Computed values

compound, space group, system, method, remark, result, measured
ScPt₂Si₂, C2/m, -, MACE-MPA-0 (machine-learned potential), -, shear modulus (Hill average) 58.65 GPa; Young's modulus (Hill average) 157.8 GPa; Poisson's ratio (Hill average) 0.345; longitudinal speed of sound in a polycrystal 5.048 km/s; transverse speed of sound in a polycrystal 2.457 km/s; elastic Debye temperature 320.9 K, -
GaAl₃P₃Sb, Cm, [010] axis strained uniaxially by -1%, DFT (PBEsol), without LO-TO splitting, top optical phonon 421 cm-1, -
Ga₅AlP₄As₂, P3m1, "uniaxially strained by +2% along [11-20], zero transverse strain", r2SCAN meta-GGA, -, "energy relative to the unstrained cell 3.799 meV/atom; uniaxial stress, positive in tension 2.788 GPa", -
Ge₂S₃Te, P3m1, -, rVV10, -, density 4.485 g/cm³; mean distance to the nearest neighbour 2.578 Å; lattice constant a 3.517 Å; lattice constant c 12.76 Å; mean distance from the Ge site to its 6 nearest neighbours 2.642 Å, -
Ca2AuBi, Fm-3m, -0.75% biaxial strain in the (001) plane, r2SCAN meta-GGA, without LO-TO splitting, top optical phonon 177 cm-1, -
antiperovskite La₃InO, Pm-3m, 0.5 GPa, MS-PBEl, -, density of states within about 0.2 eV of the Fermi level 0.572 states/eV per atom, -
CsZnSbCl₆, P312, -, r2SCAN meta-GGA, -, lattice constant a 6.688 Å; lattice constant c 7.833 Å; density 2.915 g/cm³; mean distance to the nearest neighbour 2.611 Å; mean distance from Cl to its 2 nearest neighbours 2.572 Å, -
CdGaAlSSe3, P1, -, TM, doubtful: the cell isn't fully relaxed, hole mass (harmonic mean over directions) 0.473 m_e, -
Zr₂Co₂Ag, Immm, under biaxial strain of -0.75% in the (001) plane, r2SCAN meta-GGA, -, "density of states within about 0.2 eV of the Fermi level 0.561 states/eV per atom; spin polarisation near the Fermi level -0.26 %; largest spin moment on one atom 0.932 μB; energy relative to the unstrained cell 1.313 meV/atom; mean in-plane stress, positive in tension -1.696 GPa", -
scheelite-type HfSiO₄, I4₁/a, -, OFR2, -, volume 9.6 Å³/atom, HfSiO4 (I41/amd): volume = 10.73 Å³/atom (diffraction)
LaHfPt₂Ge₂, P-3m1, -, r2SCAN meta-GGA, -, energy of formation -1.09 eV/atom, -
Nb₂TaC₃, Immm, -, PET-MAD-S 1.6 (machine-learned potential), -, bulk modulus 230 GPa, -